Computed values

CrCl2 (space group Pnnm, No. 58) by r2SCAN => spin moment of Cr 3.40 μB; vs measured: ordered moment = 3.86 μB (distorted rutile, for Cr)
HgCr2S4 (space group Fd-3m) by r2SCAN => spin moment of Cr 2.79 μB; vs measured: ordered moment = 2.71 μB (for Cr, 4.2 K)
CrLiGe2O6 (space group P21/c, No. 14) by vdW-DF3-opt2 => spin moment of Cr 2.30 μB; vs measured: ordered moment = 2.33 μB (monoclinic pyroxene, low-temperature, powder, for Cr, neutron diffraction)
ureyite (CrNaSi2O6) by PBE+U => spin moment of Cr 2.44 μB; vs measured: ordered moment = 2.3 μB (for Cr)